DFT results

ZrTiCSb in P6̄m2 by r2SCAN meta-GGA → spectral width of the hyperbolic regime 0.00 eV, mean imaginary part of the interband dielectric function from 800 to 2500 nm 31
Ti4IrBi2 in I4/mcm by r2SCAN meta-GGA → titanium 3d occupation number per atom 2.9, centre of gravity of the occupied Ti 3d states with respect to the Fermi energy -1.78 eV, iridium 5d occupation number per atom 7.8, centre of gravity of the occupied Ir 5d states with respect to the Fermi energy -3.90 eV, bismuth 6s occupation number per atom 1.7, centre of gravity of the occupied Bi 6s states with respect to the Fermi energy -11.43 eV
Cr₅NiIr₆ in Immm, 193Ir Mössbauer spectroscopy by r2SCAN meta-GGA → mean isomer shift δ with respect to metallic iridium 1.07 mm/s
MnPd3In in C2/c by r2SCAN meta-GGA → Drude plasma energy ħΩ_p 4.28 eV, rms electron group velocity at E_F 5.74 ×10⁵ m/s, bulk resistivity × electron mean free path 16.4 ×10⁻¹⁶ Ω m², ħω_p,min 3.72 eV, highest plasma frequency ω_p in any direction 4.57 eV, resistivity scaling figure of merit ρλ for the best axis 14.5 ×10⁻¹⁶ Ω m²
CuC₃N₃H₄Cl in P1̄ by r²SCAN + spin-orbit coupling → spin-orbit-induced spin splitting in the valence band 0.00 meV, k-linear spin-splitting coefficient of the valence band 0.00 eV Å, energy separation of the spin-split conduction bands 0.00 meV, coefficient α of the linear-in-k spin splitting in the conduction band 0.00 eV Å
BaAuAl₂ in R3m by r2SCAN meta-GGA → barium 5p occupation number per atom 6.0, centre of gravity of the occupied Ba 5p states with respect to the Fermi energy -13.87 eV, gold 5d occupation number per atom 9.6, centre of gravity of the occupied Au 5d states with respect to the Fermi energy -5.53 eV, aluminum 3p occupation number per atom 2.6, centre of gravity of the occupied Al 3p states with respect to the Fermi energy -2.78 eV
La10Ru2Br15 in P-1 by r²SCAN+rVV10 → mean atomic volume 35 Å³ per atom
indium in Cmcm by r2SCAN meta-GGA → mean atomic volume 27 Å³ per atom; vs measured: In (I4/mmm): volume 26.14 Å³/atom (diffraction)
TlMn₃(BO₃)₄ in C2 by r²SCAN+U → effective mass of electrons at an angle of 9° to the crystallographic c axis 0.75 mₑ, electron effective mass m_e* along the b direction 0.80 mₑ, m_e* (9° from a*) 1.2 mₑ
Y₃Co₂Cu in P4/mmm by r2SCAN meta-GGA → mean net atomic charge of Y from Bader analysis 1.44 e, mean net atomic charge of Co from Bader analysis -1.49 e, mean net atomic charge of Cu from Bader analysis -1.34 e
Mn₂VI₆ in C2/m by r²SCAN+U+rVV10 shifted to the HSE06 gap → zero-frequency electronic refractive index 2.17, electronic part of the relative permittivity (ε_el) 4.71, refractive index at 589 nm 2.26, optical anisotropy Δn in the long-wavelength limit 0.067, birefringence Δn at 589 nm 0.082, Abbe number (ν_d) 19
Pt₄Cu₅Ag in Pmmm by r2SCAN meta-GGA → mean atomic volume 14 Å³ per atom